First-principles data

Calculations on Ru4Ir3RhCo2 (C2) with PET-OMat-S (machine-learned potential) yield a volume of 13.5 Å³ per atom. With r²SCAN, we obtain for Zr3NbAl2C2 (P3m1, No. 156) a volume of 16.6 Å³ per atom. With PBEsol, we obtain for SrZn2GeSi (I4mm, No. 107) a volume of 19.1 Å³ per atom. With PBEsol, we obtain for Sc2CuAgO4 (P2/m, No. 10) a volume of 13.0 Å³ per atom. With SevenNet-l3i5 (machine-learned potential), we obtain for NaInP (P-1) a volume of 26.0 Å³ per atom. Calculations on ordered Cd0.75Hg0.25Te (P3m1, No. 156) with PET-OMAD-S+D3(BJ) (machine-learned potential) yield a volume of 33.1 Å³ per atom. Calculations on MnFe3Ni2 (C2/m, No. 12) with MEAM (force field) yield a volume of 11.7 Å³ per atom. With r²SCAN, we obtain for YAu2Al2 (I4/mmm, No. 139) a volume of 19.6 Å³ per atom. Calculations on K3OBr (P4/mbm, No. 127) with PBEsol yield a volume of 27.5 Å³ per atom. With SevenNet-l3i5 (machine-learned potential), we obtain for ordered ZrSi1.25Ge0.75 (Cm, No. 8) a volume of 17.5 Å³ per atom. Measurements on RuO2 (P42/mnm) find a volume of 10.45 Å³/atom (diffraction). With vdW-DF-C09, we obtain for RuO2 (C2/m) a volume of 11.0 Å³ per atom. Calculations on Nb2MoWSe8 (Pmm2) with r²SCAN+D3(BJ) yield a volume of 21.2 Å³ per atom. Calculations on PdPt5NiSn (Pmmm) with PBEsol yield a volume of 14.9 Å³ per atom. Calculations on IrPdSi2 (P21/m) with r²SCAN yield a volume of 14.6 Å³ per atom. Calculations on PtTiAl3 (P3m1) with SevenNet-l3i5 (machine-learned potential) yield a volume of 17.0 Å³ per atom. Calculations on Ta2Ga (I4/mmm, No. 139) with PBEsol yield a volume of 16.7 Å³ per atom. Calculations on Cu2Ni3Ge2 (R-3m, No. 166) with r²SCAN+rVV10 yield a volume of 12.0 Å³ per atom. With r²SCAN, we obtain for CsTiSeS2 (P-1, No. 2) a volume of 31.8 Å³ per atom. Calculations on K2BeGeCl6 (R3) with HSE06 (remark: doubtful: it relaxed to a cell whose proportions differ from the given one's by over 8%) yield a volume of 32.9 Å³ per atom. With r²SCAN, we obtain for ScNbSi (I4/mmm) a volume of 18.5 Å³ per atom. With r²SCAN, we obtain for Ni2AgIn2 (P-3m1, No. 164) a volume of 17.0 Å³ per atom. Measurements on NaTaO3 (Pnma) find a volume of 11.74 Å³/atom (diffraction). With MACE-MPA-0 (machine-learned potential), we obtain for NaTaO3 (R3c) a volume of 12.3 Å³ per atom. With HSE06, we obtain for MgHg2Te3 (Cc) a volume of 34.8 Å³ per atom. With r²SCAN+rVV10, we obtain for BaMnIn3 (Pm-3m, No. 221) a volume of 27.3 Å³ per atom. Calculations on Cr4Ni (Fmmm, No. 69) with MEAM (force field) yield a volume of 11.7 Å³ per atom. Calculations on Ta2Nb2Ru5Co (Cm) with PBEsol yield a volume of 14.8 Å³ per atom. With r²SCAN, we obtain for Ta5Ge (Cmmm, No. 65) a volume of 17.5 Å³ per atom. In the lab, SnO2 (P42/mnm) shows a volume of 11.91 Å³/atom (diffraction). With MACE-MPA-0 (machine-learned potential), we obtain for stannic oxide (Pnma, No. 62) a volume of 12.2 Å³ per atom. Calculations on PbCd2HgSe4 (I-42m, No. 121) with r²SCAN yield a volume of 31.6 Å³ per atom. With r²SCAN+rVV10, we obtain for HfTa5Mo4 (P4/mmm, No. 123) a volume of 17.2 Å³ per atom. With r²SCAN, we obtain for Cs4CrSe4 (I-42m) a volume of 41.0 Å³ per atom. With PET-OMAD-S (machine-learned potential), we obtain for Y4Ag2InGa (R-3m, No. 166) a volume of 23.4 Å³ per atom.